Computed values

Crystal & Symmetry & Theory & Volume per atom [Å³/atom] & experiment \\
\hline
In2Sn & C2/m & PBEsol & 25.9 & - \\
Pu$_2$Pt & Pnma, No. 62 & PBEsol & 23.1 & - \\
Co$_3$Pd & P$\bar{6}$m2, No. 187 & PBEsol & 11.6 & - \\
MgHgZn$_2$S$_4$ & R3m, No. 160 & r2SCAN & 21.8 & - \\
InGaS$_2$ & C2/c, No. 15 & HSE06 & 25.7 & - \\
Pb6Sn2Te5S3 & Cm & PBEsol & 30.1 & - \\
SmCoSb2 & P4/nmm & PBEsol & 22.4 & - \\
RbNdS2 & R-3m & SevenNet-0+D3(BJ) (machine-learned potential) & 28.8 & volume 29.06 Å³/atom (293 K, diffraction) \\
Ta$_2$NbMo$_{13}$ & P4/mmm, No. 123 & r²SCAN+D3(BJ)-ATM & 15.9 & - \\
Ir$_3$Al$_4$ & R$\bar{3}$m, No. 166 & r²SCAN+rVV10+SOC & 14.7 & - \\
Fe$_2$Ru$_3$CoAl$_6$ & Amm2, No. 38 & r2SCAN & 12.7 & - \\
Hf$_2$TaNb$_3$W$_2$Si$_4$ & Pm, No. 6 & PET-OMAD-S (machine-learned potential) & 16.0 & - \\